Calculated properties

chalcopyrite CuInS₂ (space group I4̄2d, no. 122), (001) plane strained biaxially by +1% / N12-SX / volume 21 Å³/atom [experiment: unstrained CuInS2 (I-42d): volume = 21.22 Å³/atom (diffraction)]
BaSrZnAl (space group R3m, no. 160) / DFT (r2SCAN) / volume 39 Å³/atom
Al₅P₂AsBi₂ (space group C2, no. 5) / hybrid DFT (HSE06) / volume 25 Å³/atom
TiSb₂O₆F₂ (space group P3̄, no. 147) / rVV10 / volume 16 Å³/atom